{"formula": "SnAlPt₂Ca", "sg": "P4/nmm", "xc": "r²SCAN", "volume [Å³/atom]": 20.2}
{"formula": "ZnPd₃B", "sg": "Cmmm", "xc": "r²SCAN", "volume [Å³/atom]": 13.7}
{"formula": "Y3Os4Si12", "sg": "Cmce", "xc": "r²SCAN", "volume [Å³/atom]": 16.1}
{"formula": "Pd₅MgSc₆", "sg": "Immm", "xc": "r²SCAN", "volume [Å³/atom]": 18.5}
{"formula": "Zn₇IrSr₂", "sg": "P4̄m2", "xc": "r²SCAN", "volume [Å³/atom]": 19.5}
{"formula": "Nb₃AgO₈", "sg": "P2₁/c", "xc": "r²SCAN", "volume [Å³/atom]": 12.6, "experimental value": "Nb3AgO8 (Ibam): volume = 11.16 Å³/atom (diffraction)"}
{"formula": "MoY₂Na₃O₆", "sg": "C2/m", "xc": "r²SCAN+U", "volume [Å³/atom]": 13.1}
{"formula": "U₃O₇F", "sg": "Amm2", "xc": "r²SCAN+U", "volume [Å³/atom]": 15.6}
{"formula": "Pt₅Ni₄W", "sg": "P4/mmm", "xc": "r²SCAN", "volume [Å³/atom]": 13.6}
{"formula": "In₉Co₄Zr₁₁", "sg": "Cmmm", "xc": "r²SCAN", "volume [Å³/atom]": 20.0}
{"formula": "Sn₃PoSe₈", "sg": "R3̄m", "xc": "r²SCAN+rVV10", "volume [Å³/atom]": 27.5}
{"formula": "SrRuZn3", "sg": "C2/m", "xc": "r²SCAN", "volume [Å³/atom]": 19.5}